Compound; Symmetry; System; Method; Remark; Cell volume per atom [Å^3/atom]; lab value
tetragonal Nb8Re; I4/mmm, tetragonal; -; SCAN+rVV10; -; 17; -
monoclinic Na2ScSbSe2S2; P2/m, monoclinic; -; DFT-PBEsol; -; 23; -
triclinic C20H10N4S2; P-1, triclinic; at 1 GPa; HSE06+D3(BJ); doubtful: the cell isn't fully relaxed; 10; -
rhombohedral Sb2Se2S; R3m, rhombohedral; -; DFT (LDA); -; 24; -
triclinic C14H14Cl2N2OCd; P-1, triclinic; -; rVV10; -; 11; volume 11.64 Å³/atom (293 K, diffraction)
BaPtTeS6; P312; -; DFT-r2SCAN; -; 27; -
orthorhombic Ti2As; Pnma, orthorhombic; -; MS0; -; 16; -
hexagonal Ti3Pd2PtIn3; P-62m, hexagonal; -; DFT-r2SCAN; -; 18; -
triclinic CH8N4O4Se; P-1, triclinic; -; rVV10; -; 9; -
TiSOCl6; P-1; at 2 GPa; r²SCAN+D3(BJ); -; 22; -
monoclinic NbMoW5; Cm, monoclinic; -; DFT-r2SCAN; -; 16; -
FeB-type MnB; Pnma; spins up-down-up-down; DFT-PBEsol; -; 8; MnB (Pnma): volume 8.59 Å³/atom (300 K, diffraction)
rhombohedral VTiCN; R3m, rhombohedral; -; DFT-r2SCAN; -; 9; -
orthorhombic Hf2Co2Zn; Immm, orthorhombic; -; DFT-r2SCAN; -; 15; -
tetragonal ordered Sr0.5Ca0.5AgF4; I422, tetragonal; -; DFT-PBEsol; -; 14; -
cubic HfFeZn4; F-43m, cubic; -; DFT-PBEsol; -; 14; -
cubic RhPtNiGa; F-43m, cubic; biaxial ε∥ = +2.25%, (110) plane; PET-OMat-S (machine-learned potential); -; 14; -
trigonal InAl5PAs5; P3m1, trigonal; -; r²SCAN+D3(BJ); -; 23; -
tetragonal TaIrNi2; P4/mmm, tetragonal; -; HSE12s; -; 13; -
monoclinic Cs2CoSeSF; Cm, monoclinic; +2% uniaxial strain parallel to [11-20]; r²SCAN+rVV10; -; 23; -
tetragonal Ta2Ir5RuAl4; I4/mmm, tetragonal; -; HISS; -; 14; -
monoclinic Li2Ge2Te3; C2/m, monoclinic; -; DFT-HSE06; -; 29; -
rhombohedral Pb6CdSTe6; R3m, rhombohedral; biaxial ε∥ = +0.5%, (0001) plane; DFT-r2SCAN; -; 33; -
rhombohedral Ba4Se3; R-3m, rhombohedral; -; DFT-HSE06; -; 42; -